DFT results

LiCl (lithium chloride) (space group P6₃mc, hexagonal) by PBE+D3 → calculated lowest direct band-gap energy E_dir 5.927 eV; vs lab value: LiCl (Fm-3m): band gap 9.5 eV (approximate, exciton absorption not clearly separated, optical absorption)
Ag₃CuBr₄ (space group R3̄m, rhombohedral) by HSEsol → calculated lowest direct band-gap energy E_dir 1.553 eV
Ga₄Se₃S (space group P3m1, trigonal) by r²SCAN+D3(BJ) → calculated lowest direct band-gap energy E_dir 1.418 eV
Pb₃HfZr₂O₉ (space group P3m1, trigonal), ε_biax = -1.5% in the (0001) plane by HSE06@PBE → calculated lowest direct band-gap energy E_dir 4.086 eV
As₂STe₂ (space group R3m, rhombohedral) by HSE06@PBE → calculated lowest direct band-gap energy E_dir 0.504 eV
GaSe, sheet, +2.4% biaxial strain in its plane by LDA → calculated lowest direct band-gap energy E_dir 1.585 eV
ZrHfO₄ (space group P4̄m2, tetragonal) by PBEsol → calculated lowest direct band-gap energy E_dir 4.371 eV
LaLuO₃ (lanthanum lutetium oxide) (space group R3̄c, rhombohedral) by HSE06@PBE → calculated lowest direct band-gap energy E_dir 6.288 eV; vs lab value: LaLuO3 (perovskite, Pnma): optical gap 5.6 eV
GeSi₃ (space group P4̄m2, tetragonal), ε_biax = +3% in the (100) plane by PBE → calculated lowest direct band-gap energy E_dir 0.437 eV
Y₂GaAlO₆ (space group P6̄m2, hexagonal), using the Sc₂GaAlO₆ cell parameters by PBE → calculated lowest direct band-gap energy E_dir 3.744 eV
CuTaS3 (space group Pnma), -2.25% uniaxial strain along [001], other dimensions held by PBE → calculated lowest direct band-gap energy E_dir 0.385 eV; vs lab value: unstrained CuTaS3 (Pnma): band gap 1.24 eV (photoluminescence)
Bi₂S₃ (bismuth sulfide), free-standing 2D crystal by revPBE+D3 → calculated lowest direct band-gap energy E_dir 1.526 eV
CaF2 (space group Fm-3m) by HSE06@PBE → calculated lowest direct band-gap energy E_dir 9.820 eV; vs lab value: smallest direct gap 12.1 eV (far-UV reflectance)
ZnO (zinc oxide) (space group P6₃/mmc, hexagonal) by HSE06@PBE → calculated lowest direct band-gap energy E_dir 2.374 eV; vs lab value: ZnO (P63mc): band gap 3.37 eV (300 K)
alpha-SnCN₂H₅I₃ (space group Amm2, orthorhombic), uniaxial strain ∥ [010]: +3% by HSE06@PBE → calculated lowest direct band-gap energy E_dir 1.268 eV
Rb₆GaAlO₆ (space group Cm, monoclinic), -3.6% biaxial strain parallel to (001), zero out-of-plane strain by HSE06@PBE → calculated lowest direct band-gap energy E_dir 4.346 eV